Simulation summary

At the OFR2 level, Ce2CuPtIn [Pmc21] (remark: doubtful: it includes the strain energy of another functional's geometry) shows an energy of formation of -0.6 eV per atom.
According to HISS, S substituting for N (site 1 of 5) in Ta5WCN5 [Pm] (1 in 10) has a density of states within about 0.4 eV of the Fermi level of 0.161 states/eV per atom.
At the r2SCAN meta-GGA level, the $\mathrm{P_{O}}$ defect in anti-CdI2-type dititanium oxide [P$\bar{3}$m1, No. 164] (1 out of 9) shows a substitution energy of 5.1 eV.
At the TPSS level, the $\mathrm{Ni_{Mg}}^{×}$ defect in cubic MgHfNi$_{4}$ [F$\bar{4}$3m, No. 216] (24-atom supercell, elemental reference states) (remark: doubtful: it includes the strain energy of another functional's geometry) shows a defect formation energy of -0.1 eV.
According to r2SCAN meta-GGA, monoclinic Ta$_{4}$ScV$_{7}$ [P2/m, No. 10] (distant dopant pair) (remark: doubtful: the average over energy may be far from the value at the Fermi level itself, and can even change the other way) has a density of states within about 0.4 eV of the Fermi level of 1.341 states/eV per atom.
At the r2SCAN meta-GGA level, rhombohedral CaPd$_{3}$Au$_{2}$(0001) [R$\bar{3}$m, No. 166] (film thickness 14.0 Å) shows a surface energy of 1.1 J/m².
In experiments on V2O3 (R-3c), the volume is 9.91 Å³/atom (diffraction). According to DFT (PBEsol), corundum-type vanadium sesquioxide [R$\bar{3}$c, No. 167] (remark: doubtful) has a volume of 9 Å³ per atom.
According to vdW-DF2, the $\mathrm{Sn_{i}}^{×}$ defect in trigonal HfSn$_{3}$S$_{6}$Se$_{2}$ [P3m1, No. 156] (36-site supercell) has a largest spin moment on one atom of 0.000 μB.
According to r2SCAN+SOC, the $\mathrm{Pb_{Na}}$ defect in rhombohedral NaAg$_{2}$AlF$_{6}$ [R$\bar{3}$, No. 148] (1 out of 4) has a substitution energy of 3.9 eV.
According to r2SCAN meta-GGA, the $\mathrm{Se_{N}}$ defect (next to 4 Nb and 2 Zr) in orthorhombic ZrNbCN [Pmm2, No. 25] (1 out of 8) has a substitution energy of 3.0 eV.
According to HSE06 hybrid DFT, a slab model of the (001) surface of Ta$_{3}$Mo$_{4}$ (approximately 11 Å thick, {100} in cubic notation, with niobium replacing the outermost molybdenum) (remark: doubtful) has a work function of 4.1 eV.
At the r2SCAN+SOC level, monoclinic Ba$_{2}$N$_{2}$At(010) [C2/c, No. 15] (film thickness 8.8 Å) (remark: doubtful: it includes the strain energy of another functional's geometry) shows a surface energy of 0.4 J/m².
According to r2SCAN meta-GGA, tetragonal ScPtPd$_{2}$ [P4/mmm, No. 123] has a density of states within about 0.4 eV of the Fermi level of 0.655 states/eV per atom.
According to r2SCAN+D3(BJ)-ATM+SOC, L12 Pt$_{3}$Sn(311) [Pm$\bar{3}$m, No. 221] (film thickness 4.8 Å) has a work function of 5.0 eV.
At the MACE-MPA-0 (machine-learned potential) level, orthorhombic CuAl$_{5}$ [Pmmm, No. 47] shows a volume of 16 Å³ per atom.
According to r2SCAN meta-GGA, the $\mathrm{Li_{Zn}}$ defect in orthorhombic ordered Mg$_{2.5}$Zn$_{0.5}$Ag [Pbam, No. 55] (1 out of 4) has a density of states within about 0.4 eV of the Fermi level of 0.276 states/eV per atom.